Calculated properties

formula; symmetry; case; expt.; functional; remark; result
Sr2PdAu3Ge4; C222, orthorhombic; -; -; PET-MAD-S 1.6 (machine-learned potential); -; volume 20.9 Å3/atom
SrHfSbBi; R3m, rhombohedral; (11-20) surface, 8.5 Å thin film; -; DFT-PBEsol; doubtful: the gap is so narrow that the bands may be crossed or inverted; calculated bandgap energy 0.03 eV
cubic V4GaS8; -; (0 0 1) surface, 14.4 Å thin film; -; WC; -; net magnetic moment μ 0.25 μB/atom
ZrTiNbN3; Imm2, orthorhombic; (0 1 0) surface, 8.8 Å thin film; -; WC; -; calculated bandgap energy 0.00 eV
In2Ga3AlSb5As; Cm, monoclinic; -; -; r²SCAN+rVV10; doubtful: it includes the strain energy of another functional's geometry; formation energy per atom -0.20 eV per atom
MgV2O6; C2/m, monoclinic; (0 1 0) surface, 6.9 Å thin film; -; LAK; -; calculated lowest direct band-gap energy E_dir 3.246 eV
Ta2W2CN3; Imm2; (100) surface, 4.4 Å film; -; DFT-PBEsol; -; calculated bandgap energy 0.00 eV
In2AlGaSb4; I-42m; -; -; PBE+D3(BJ); -; "v_L (polycrystal) 3.713 km/s; polycrystalline transverse sound velocity 2.073 km/s; Debye temperature from elastic constants 216.1 K"
Sc4YN5; C2/m, monoclinic; neutral vacant N site (next to 4 Sc and 2 Y), 50-atom supercell; -; r²SCAN+D3(BJ); doubtful; "net spin magnetisation per cell 0.000 μ_B; maximum spin magnetic moment on a single atom 0.000 μ_B"
La4Ti3O12; R-3, rhombohedral; Zr substituting for La (6-fold site), 1 out of 8; -; DFT-PBE; doubtful; "net spin magnetisation per cell 1 μ_B; maximum spin magnetic moment on a single atom 0.250 μ_B"
ordered YSc1.5In0.5N3; Cm, monoclinic; -; -; DFT-PBEsol; doubtful: it includes the strain energy of another functional's geometry; alloy formation enthalpy from the C2/m parent compounds Sc5InN6 and Y5InN6 40.48 meV/atom
MgGeTi2O6; -; two-dimensional (2D) nanosheet; -; DFT (LDA); doubtful: it includes the strain energy of another functional's geometry; E_mix (reference: GeTiO3 and MgTiO3 sheets of the same type) -33.68 meV/atom
NiIrGe; P4/nmm, tetragonal; (0 0 1) surface, 6.1 Å thin film; -; PET-OMat-S (machine-learned potential); -; surface formation energy 1.41 J m-2
Sb2SeTe2; Pm, monoclinic; two-dimensional (2D) nanosheet, layer count 1; bulk Sb2SeTe2 (alloy, R-3m): band gap 0.24 eV (300 K, infrared transmission); DFT (LDA); -; calculated lowest direct band-gap energy E_dir 0.891 eV
BiSbSe3; R3m; sheet, 3 layers; -; DFT (LDA); -; VBM depth below vacuum 5.47 eV
BPS4; I-4, tetragonal; Ge substituting for B, 1 out of 5; -; PET-OMat-S (machine-learned potential); -; substitutional energy 0.71 eV
LaIn2N3; P-3m1, trigonal; neutral In-on-La antisite, 24-atom supercell; -; r²SCAN+D4; -; calculated energy of the lowest unoccupied state relative to the highest occupied state 0.103 eV
Nd2SbO2; I4/mmm; -; -; WC; -; "mean density of states in a window of roughly ±0.2 eV centred on E_F 5.197 states/eV per atom; spin polarization around the Fermi energy 96.82 %; maximum spin magnetic moment on a single atom 3.015 μ_B"
FeB4; Pnnm; (010) surface, 7.9 Å film; -; DFT-PBE; -; net magnetic moment μ 0.08 μB/atom
α-WP2; -; (1 0 0) surface, 14.9 Å thin film; -; optB88-vdW; -; electron work function 4.90 eV
ordered Hf0.5Ti0.5Ge; Amm2, orthorhombic; -; -; DFT-PBEsol; -; "mean density of states in a window of roughly ±0.2 eV centred on E_F 0.423 states/eV per atom; average band velocity magnitude at E_F 4.019 10⁵ m/s"
SnSi2; Imm2, orthorhombic; (0 1 0) surface, slab thickness 18.4 Å, H-passivated; -; HSE06@PBE; -; calculated bandgap energy 1.03 eV
ordered Ba0.5Sr0.5TiO3; Fm-3m, cubic; -; -; DFT (LDA); -; "G_H 127.9 GPa; Young's modulus E in the Hill approximation 315.1 GPa; ν_H 0.232; v_L (polycrystal) 7.945 km/s; polycrystalline transverse sound velocity 4.696 km/s; Debye temperature from elastic constants 677.9 K"
B4P3N; P-43m, cubic; -; -; PET-MAD-S 1.6 (machine-learned potential); -; bulk modulus B_0 190 GPa
alpha-Si3N4; P31c; C substituting for N (site 2 of 4), 1 in 16; -; RPBE; doubtful: it includes the strain energy of another functional's geometry; substitutional energy 2.80 eV
TiRu2IrO8; P2/m, monoclinic; -; -; TPSS; -; mean density of states in a window of roughly ±0.4 eV centred on E_F 0.555 states/eV per atom
Li6Cl4IBr; Cmmm; -; -; PET-OMat-S (machine-learned potential); -; formation energy per atom -1.76 eV per atom
ordered Ba0.5Sr0.5HfO3; Cmmm, orthorhombic; neutral vacant Hf site, 30-atom supercell; -; r²SCAN+D3(BJ)-ATM; -; "net spin magnetisation per cell 4 μ_B; maximum spin magnetic moment on a single atom 0.661 μ_B"
CaLi2; I41/amd, tetragonal; -; -; DFT-PBEsol; -; mean density of states in a window of roughly ±0.4 eV centred on E_F 0.745 states/eV per atom
AlN; Fm-3m, cubic; (0 0 1) surface, 4.0 Å thin film; bulk AlN (wurtzite, P63mc): band gap 6.2 eV (300 K, direct); rSCAN; -; calculated bandgap energy 3.48 eV
RuCoSi2; P4/mmm, tetragonal; (1 1 0) surface, 8.1 Å thin film; -; vdW-DF-cx; -; mean density of states in a window of roughly ±0.2 eV centred on E_F 0.392 states/eV per atom
Zr3O; R-3c; -; -; BLYP; -; mean density of states in a window of roughly ±0.4 eV centred on E_F 0.658 states/eV per atom